When Na2TaAs2 (space group Ibam) is calculated with DFT (PBEsol), the bulk modulus B is 30 GPa.
We ran r2SCAN meta-GGA on the titanium tungsten carbide Ti3W10C13 (space group P-6) and found that its bulk modulus B is 346 GPa.
When the zirconium aluminum nitride Zr6Al4N3 (space group Cmcm) is calculated with r2SCAN meta-GGA, the bulk modulus B is 154 GPa.
When Cu3B2O6 (space group Cmmm) is calculated with r2SCAN+U+rVV10, the bulk modulus B is 173 GPa.
We ran r2SCAN meta-GGA on γ-Ca3(PO4)2 and found that its bulk modulus B is 113 GPa. As measured, it has a bulk modulus of 100.2 GPa (powder, 300 K, synchrotron XRD in diamond-anvil cell to 40 GPa).
We ran r2SCAN meta-GGA on Cu2SiS3 (space group Cmc21) and found that its bulk modulus B is 88 GPa.
We ran r2SCAN meta-GGA on the yttrium tungsten oxide YWO4 (space group P2/c) and found that its bulk modulus B is 170 GPa.
When ZrTiFeNiSb2 (space group I2_12_12_1) is calculated with r2SCAN+rVV10, the bulk modulus B is 147 GPa.